Calculated properties

Task: estimate the PBEsol result for Pb2ZrTiO6 in I4mm (remark: doubtful: it includes the strain energy of another functional's geometry).
Answer: E − E(Pmm2 ordering) 6.480 meV/atom

Task: estimate the PBEsol result for GeSi2O6 in C222 (+0.8% biaxial strain in the (010) plane) (remark: doubtful).
Answer: directional harmonic mean hole mass ⟨1/mh*⟩⁻¹ 2.795 m0

Q: What does PBEsol give for alpha-cristobalite SiO2 in P41212 (remark: without LO-TO splitting)?
A: The maximum zone-center phonon frequency (no LO-TO splitting) is 1184 cm-1.
In experiments on it, the highest zone-centre phonon is 1196 cm⁻¹ (powder, infrared spectroscopy).

Q: What does LDA give for RbGaSiO4 in P6_3 (on the lattice of RbAlSiO4)?
A: The electron effective mass m* is 0.45 m0.

Task: estimate the PBE result for spinel ZnCr2Se4 (-1.6% uniaxial strain along [111]).
Answer: average volume per atom 21.0 Å^3/atom

Task: estimate the r²SCAN result for PdAuAgBi in R-3m.
Answer: electronic density of states near the Fermi level (within about 0.2 eV) 0.319 states/eV per atom

Task: estimate the LDA result for AuGaSe2 in P3m1 (at 3 GPa).
Answer: electronic density of states near the Fermi level (within about 0.2 eV) 0.308 states/eV per atom

Q: What does PET-OMat-S (machine-learned potential) give for In2TeS in R-3m?
A: The K0 is 47 GPa.

Task: estimate the PBE result for LaLuO3 in P3m1 (+1% biaxial strain in the (0001) plane).
Answer: out-of-plane strain normal to (0001) -1.219 %

Task: estimate the PBEsol result for NbAs in I4_1md (+2.4% biaxial strain in the (001) plane).
Answer: out-of-plane strain normal to (001) -2.180 %

Task: estimate the PBE result for ordered Ta0.5Nb0.5 in Cmmm (on the lattice of TaW).
Answer: lowest optical-branch frequency at the BZ center (negative for an imaginary mode) 121.9 cm-1

Q: What does LDA give for Na2ZnSnO4 in P-1?
A: The average volume per atom is 10.9 Å^3/atom.

Task: estimate the PET-OMat-S (machine-learned potential) result for PtNi3In4 in R3.
Answer: E_form -0.16 eV/atom

Q: What does PBE give for Co3Ag2Cu in P3m1 (+1.6% biaxial strain in the (0001) plane, other dimensions held)?
A: The electronic density of states near the Fermi level (within about 0.4 eV) is 0.855 states/eV per atom, the spin polarization ratio near the Fermi energy is -61.74 %, the largest on-site spin moment is 1.770 Bohr magnetons, the strain energy per atom is 7.036 meV/atom and the half-trace of the in-plane stress tensor (compression negative) is 4.957 GPa.

Q: What does PBE give for Co3Pd in Pmm2?
A: The net magnetic moment μ is 1.35 μB per atom.

Task: estimate the LDA result for ordered Hf0.5Zr0.5N in Pmmn.
Answer: calculated band gap 0.00 eV

Q: What does GW (G₀W₀@PBE) give for In3AlP2As2 in Pmm2?
A: The calculated band gap is 1.12 eV.

Q: What does PBEsol give for ZnGeCSe in I2_12_12_1 (at 10 GPa)?
A: The maximum first-shell bond length around germanium is 1.907 angstrom and the relative volume change is -7.850 %.

Q: What does HSE06 give for MgCuO2 in Amm2?
A: The calculated band gap is 0.00 eV.

Task: estimate the PET-OMAD-S (machine-learned potential) result for Rb2AgAsI6 in Fm-3m (at 2 GPa).
Answer: average volume per atom 35.5 Å^3/atom

Q: What does PBEsol give for TiPtPd2Si4 in Pm (on the lattice of TiPtNi2Si4)?
A: The electronic density of states near the Fermi level (within about 0.2 eV) is 0.417 states/eV per atom.

Q: What does PBE give for Re3B in Cmcm (at 3 GPa)?
A: The length of lattice vector a is 2.895 angstrom, the b is 9.375 angstrom, the lattice constant c is 7.322 angstrom, the mass per unit volume is 19.03 g cm⁻³, the mean NN distance is 2.228 angstrom and the shortest Re–neighbor distance in the first coordination shell is 2.213 angstrom.
In the lab, Re3B (Cmcm) shows a = 2.89, b = 9.313, c = 7.258 Å (diffraction, on the paper's own axes). In the lab, Re3B (Cmcm) at ambient pressure shows a density of 19.4 g/cm³.

Q: What does MS2 give for HfMoFe2Sb2 in R3m?
A: The calculated direct band gap is 0.655 eV.

Q: What does PBEsol give for WC-type MoN in P-6m2 (-3% biaxial strain in the (10-10) plane) (remark: without LO-TO splitting)?
A: The maximum zone-center phonon frequency (no LO-TO splitting) is 563 cm-1.

Task: estimate the WC result for GeSiCSn in Pmm2 (at 16 GPa).
Answer: electronic density of states near the Fermi level (within about 0.2 eV) 0.229 states/eV per atom and mean Fermi speed 8.989 10⁵ m/s

Task: estimate the PBEsol result for wurtzite ZnS (-2% uniaxial strain along [11-20]).
Answer: strain energy per atom 2.427 meV/atom and axial stress under uniaxial loading (tensile positive) -1.930 GPa

Task: estimate the PBEsol result for perovskite-type RbNbO3 in Amm2 (remark: without LO-TO splitting).
Answer: maximum zone-center phonon frequency (no LO-TO splitting) 593 cm-1

Task: estimate the PBEsol+D3(BJ) result for zincblende GaBi in F-43m (+0.8% uniaxial strain along [001]).
Answer: strain energy per atom 0.219 meV/atom and axial stress under uniaxial loading (tensile positive) 0.310 GPa

Q: What does SCAN give for Zn3InGaO6 in R3m (remark: doubtful: it includes the strain energy of another functional's geometry)?
A: The E_form is -1.63 eV/atom.

Q: What does PBEsol give for TiPt7Si5Ge3 in Pm?
A: The shortest Pt–neighbor distance in the first coordination shell is 2.382 angstrom and the maximum first-shell bond length around platinum is 3.098 angstrom.

Q: What does HSE06@PBE give for Sr3HfSn2O9 in P4/mmm?
A: The calculated band gap is 3.72 eV.

Task: estimate the rigid-ion Morse (force field) result for BaSrZrSnO6 in P4/nmm.
Answer: K0 166 GPa